We ran HISS on C38H52N2Se2 [P-1] and found that its calculated VBM–CBM gap is 2.55 eV.
We ran r²SCAN+D3(BJ) on C$_{10}$H$_{2}$Cl$_{2}$O$_{2}$S$_{2}$ [P2$_{1}$/c] (at 8 gigapascals) and found that its atomic volume is 10.8 Å3/atom. When C10H2Cl2O2S2 (P21/c) at ambient pressure is measured, the volume is 14.55 Å³/atom (100 K, diffraction).
When Cd$_{2}$Be$_{2}$SSe$_{3}$ [P3m1] is calculated with PBEsol, the θ$_{D}$ from elastic constants is 258.1 K.
When MnAlB [C2/m] ((001) plane strained biaxially by +1.2%) is calculated with HISS, the atomic volume is 10.1 Å3/atom.
We ran HSE06 on Pb$_{2}$ZnSnSe$_{2}$S$_{2}$ [Pm] and found that its calculated direct band gap is 0.632 eV.
We ran HSE06+D3 on Kr [P6$_{3}$/mmc] (at 1 gigapascals) and found that its atomic volume is 42.6 Å3/atom.
When Ag2CuIn2 [I4/mmm] is calculated with PBEsol, the ΔE$_{f}$ is 0.07 eV/atom.
We ran MACE-MPA-0 (machine-learned potential) on Y$_{4}$Rh$_{3}$Pt [P4/mmm] and found that its ΔE$_{f}$ is -0.94 eV/atom.